DFT results

When W4S7Se (P3m1) (+0.5% biaxial strain in the (0001) plane) is calculated with GFN1-xTB (tight binding), the hole effective mass (harmonic mean over directions) is 0.734 m_0, the E_strained − E_unstrained is 0.623 meV atom⁻¹ and the direction-averaged in-plane stress σ_ip (positive for tension) is 1.153 GPa.
We ran revTPSS on Pb2HfNbO6 (P4/mmm) (+1% uniaxial strain along [001]) and found that its DOS at the Fermi level is 0.389 states/eV per atom.
We ran PBE+D2 on CrNbCN (R3m, #160) and found that its average electron speed at the Fermi level is 3.971 10⁵ m/s and its maximum local spin moment is 1.782 Bohr magnetons.
When Sn2GeSiSe8 (Cmm2) is calculated with HSEsol, the calculated band gap is 0.00 eV.
When Ti4CrFe2Ir (R3m, #160) is calculated with DFT (PBEsol), the total magnetic moment per atom is 0.04 μB per atom.
We ran CHGNet 0.3.0 (machine-learned potential) on CoPtNi (Imm2, #44) (under uniaxial strain of +0.75% in the [100] direction) and found that its volume per atom is 12.6 A^3/atom.
When Co4ZrC4 (P42/nmc) is calculated with DFT (PBE), the volume per atom is 8.9 A^3/atom.
We ran r2SCAN meta-GGA on 4H-Ag (P63/mmc, #194) ([0001], [11-20] shear strain component = +1.5%) and found that its average electron speed at the Fermi level is 14.08 10⁵ m/s, its E_strained − E_unstrained is 0.242 meV atom⁻¹ and its shearing stress is 0.287 GPa.
We ran DFT (PBE) on ordered Mg0.75Zn0.25O (Imm2, #44) (under uniaxial strain of -1% in the [100] direction) and found that its hole effective mass (harmonic mean over directions) is 1.994 m_0, its E_strained − E_unstrained is 0.384 meV atom⁻¹ and its σ (uniaxial, tension positive) is -1.001 GPa.
When Fe2CoNiB2 (Pma2, #28) (under biaxial strain of +1.5% in the (001) plane) is calculated with DFT (PBEsol), the volume per atom is 8.7 A^3/atom.
When AgCuN (P-6m2, #187) is calculated with DFT (PBEsol), the volume per atom is 13.2 A^3/atom.
When ordered Si0.5Ge0.25Sn0.25 (R3m, #160) (uniaxially strained by +2.4% along [1-100], zero transverse strain) is calculated with r2SCAN meta-GGA (remark: doubtful: differences from other cells or methods may come from unequal k-meshes, smearings or other settings), the minimum optical phonon frequency ω_min at the Γ point (imaginary modes negative) is 67.51 cm⁻¹.
We ran SevenNet-0 (machine-learned potential) on PdSi2 (I4/mcm, #140) and found that its minimum optical phonon frequency ω_min at the Γ point (imaginary modes negative) is -144.1 cm⁻¹.
When TiMoAlC (P-3m1, #164) is calculated with DFT (PBE), the D(E) averaged from about 0.2 eV below to about 0.2 eV above E_F is 0.305 states/eV per atom.
When tetragonal GeO2 (under uniaxial strain of +2% in the [001] direction) is calculated with DFT-LDA (remark: without LO-TO splitting), the highest optical phonon frequency at Γ is 847 cm⁻¹. When unstrained GeO2 (rutile-type, P42/mnm) is measured, the highest zone-centre phonon is 873 cm⁻¹ (300 K, micro-Raman spectroscopy).
We ran DFT (PBEsol) on InAlTe3 (P63/mmc, #194) (remark: without LO-TO splitting) and found that its highest optical phonon frequency at Γ is 305 cm⁻¹.
When Sc2AgSnN4 (P-6m2, #187) is calculated with DFT (PBEsol), the crystal density is 5.662 g/cc, the mean nearest-neighbour distance is 2.130 Å, the unit-cell edge length a is 3.661 Å, the c lattice constant is 9.411 Å and the mean distance between the tin site and the 5 closest atoms is 2.135 Å.
We ran DFT (PBE) on Hf3GeO8 (C2/m, #12) and found that its mean distance between the hafnium site and the 6 closest atoms is 2.090 Å.
When Ca3P2 (P-3m1, #164) (under uniaxial strain of -1% in the [11-20] direction) is calculated with GW (G0W0@PBE), the calculated band gap is 2.03 eV.
When chalcopyrite CuGaS2 is calculated with PBEsol+D3(BJ), the calculated band gap is 0.84 eV. Experimentally, it has a band gap of 2.4 eV.
We ran DFT (PBE) on HfWO5 (Pmn21, #31) (under uniaxial strain of -1.5% in the [001] direction) and found that its electron effective mass m* is 0.82 m_0.
We ran rSCAN on LaYSc2O6 (I-42m, #121) (remark: doubtful) and found that its hole effective mass (harmonic mean over directions) is 1.047 m_0.
We ran SevenNet-0 (machine-learned potential) on TiMo2NiSi4 (Pm) (remark: doubtful: it relaxed to a cell whose proportions differ from the given one's by over 8%) and found that its enthalpy of formation is -0.56 eV atom⁻¹.
We ran SevenNet-0 (machine-learned potential) on ZnV2O6 (C2) and found that its volume per atom is 14.7 A^3/atom. Experimentally, it has a volume of 11.07 Å³/atom (diffraction).
We ran HSE06@PBE on InPS2Te2 (C2, #5) ((001) plane strained biaxially by -3%, remaining dimensions unchanged) (remark: doubtful: the step to a band edge, which was taken from another method's bands, may not hold here) and found that its calculated band gap is 0.75 eV.
We ran rigid-ion Morse (force field) on Cu2O (Pn-3m) (+0.75% uniaxial strain along [001]) and found that its volume per atom is 13.0 A^3/atom. When unstrained Cu2O (Pn-3m) is measured, the volume is 12.96 Å³/atom (diffraction).
When Ca3BiCl3 (Pm-3m) is calculated with WC, the electron effective mass m* is 0.42 m_0.
We ran DFT (PBE) on monoclinic Nb6C5 (C2/m) (+2.4% uniaxial strain along [100], other dimensions held) and found that its mean nearest-neighbour distance is 2.150 Å, its shortest bond length from C to its first coordination sphere is 2.124 Å and its largest C–ligand distance in the first coordination shell is 2.320 Å.
We ran DFT (PBE) on TaMo7 (C2/m, #12) (at a pressure of 16 GPa) and found that its volume per atom is 15.3 A^3/atom.
We ran LAK on a two-dimensional structure of Sb2Ge3O9 and found that its ionisation energy is 6.65 eV.
When YPtSb (F-43m, #216) is calculated with GW (G0W0@PBE), the calculated lowest direct bandgap is 0.656 eV. Experiment gives YPtSb (F-43m) a band gap of 0.16 eV (high-temperature resistivity).
When CsCl-type CsI is calculated with DFT (PBEsol), the mean clamped-ion dielectric constant is 3.504, the long-wavelength index of refraction (isotropic average) is 1.872 and the optical anisotropy Δn (n_e − n_o) is 0.000. When it is measured, the electronic permittivity is 3.09 (CsCl type) and the refractive index is 1.7876 (CsCl structure, at 589 nm, 298 K).